## rhombohedral Hf2CN in R-3m
PBEsol results
V/N: 12 Å^3/atom

## fluorite-type cobalt disilicide
r2SCAN results
N(E) within ~0.2 eV of EF: 0.321 states/eV per atom
mean Fermi speed: 7.911 10⁵ m/s

## wurtzite AgBr in P63mc
GFN1-xTB (tight binding) results
calculated minimum vertical band gap: 2.614 eV
experiment: AgBr (phase not stated): smallest direct gap = 4.44 eV (4.2 K, exciton peak plus binding energy, optical absorption)

## Sr2ZrHfO6 in P4/mbm
PBE results
calculated Eg: 3.9 eV

## ZrMoO4 in P21
PBEsol results
formation energy: -2.6 eV atom⁻¹

## cubic cadmium oxide (CdO) in Fm-3m
PET-MAD-S 1.6 (machine-learned potential) results
shear modulus (VRH average): 55.05 GPa
Hill-averaged Young's modulus: 147.0 GPa
second-order elastic constant C11: 221.6 GPa
second-order elastic constant C12: 111.6 GPa
second-order elastic constant C44: 55.08 GPa
Poisson's ratio (Voigt–Reuss–Hill average): 0.335

## tetragonal Au2ClBr in I41md, (001) biaxial strain, ε = -3.6%
SevenNet-0+D3(BJ) (machine-learned potential) results
strain energy: 5.984 meV atom⁻¹
mean in-plane stress (negative in compression): -0.909 GPa

## SnGeSi6 in R3m, +3.6% biaxial strain in the (0001) plane, other dimensions held
PBEsol results
strain energy: 33.29 meV atom⁻¹
mean in-plane stress (negative in compression): 6.234 GPa

## orthorhombic NbVN2 in Pmma, (010) biaxial strain, ε = +0.5%
PBE results
maximum distance from N to its first-shell neighbors: 2.167 Å
strain perpendicular to the (010) plane: -0.289 %

## orthorhombic palladium monosilicide (PdSi) in Pmmn
r2SCAN results
V/N: 14 Å^3/atom
experiment: PdSi (Pnma): volume = 14.51 Å³/atom (diffraction)

## CdI2-type germanium diselenide, lattice fixed to that of SnSe2
r2SCAN results
mean Fermi speed: 2.888 10⁵ m/s

## alpha-cristobalite silica, -1.5% axial strain along [001] at fixed cross-section
PBE results
average nearest-neighbour interatomic distance: 1.625 Å
d_min(Si–first shell): 1.625 Å
maximum distance from Si to its first-shell neighbors: 1.625 Å

## rutile hafnium oxide in P42/mnm
PBEsol results
remark: without LO-TO splitting
highest optical phonon frequency at Γ: 799 1/cm
experiment: HfO2 (monoclinic, P21/c): highest zone-centre phonon = 774 cm⁻¹ (highest Raman-active mode, Raman spectroscopy)

## hexagonal Pd2RuNiGe2 in P-6m2
optB86b-vdW results
N(E) within ~0.2 eV of EF: 0.557 states/eV per atom

## orthorhombic ZrTi2Si2Ge in Cmmm, under 10 GPa pressure
PBE results
V/N: 15 Å^3/atom

## rhombohedral Al2PAs in R3m, (0001) biaxial strain, ε = +2.4%
PBE results
V/N: 23 Å^3/atom

## 4H-silicon carbide, (10-10) biaxial strain, ε = -0.5%
PBEsol results
wavenumber of the lowest-lying optical phonon at the Brillouin zone centre (negative if imaginary): 188.0 1/cm
average high-frequency dielectric constant: 7.187
experiment: unstrained SiC (4-layer polytype, P63mc): electronic permittivity = 6.56 (in the basal plane, long-wavelength limit of Cauchy fit to measured indices)

## rhombohedral Pb2STe in R-3m, (11-20) biaxial strain, ε = +0.5%
PBEsol results
a-axis lattice constant: 4.372 Å
c lattice constant: 21.42 Å
density ρ: 8.101 g cm⁻³
average nearest-neighbour interatomic distance: 3.032 Å
d_min(Te–first shell): 3.195 Å
maximum distance from Te to its first-shell neighbors: 3.204 Å

## tetragonal Sr2CaTi3O9 in P4/mmm, under 3 GPa pressure
PBEsol results
electron band mass: 0.53 m_0

## orthorhombic BaIn2Al2 in Imm2, (001) biaxial strain, ε = +3.6%
PET-OMat-S (machine-learned potential) results
V/N: 28 Å^3/atom

## orthorhombic Si2CO6 in C222
MACE-MPA-0+D3(BJ) (machine-learned potential) results
V/N: 12 Å^3/atom

## potarite (PdHg) in P4/mmm, (001) biaxial strain, ε = +3%
PBE results
V/N: 18 Å^3/atom
experiment: unstrained PdHg (P4/mmm): volume = 16.95 Å³/atom (diffraction)

## MnBi2P2I2 in R-3m, -0.5% biaxial strain in the (0001) plane
LDA results
V/N: 25 Å^3/atom

## orthorhombic CoAl7 in Pmmm, +1.5% (001) biaxial strain, out-of-plane dimension fixed
r2SCAN results
calculated Eg: 0.0 eV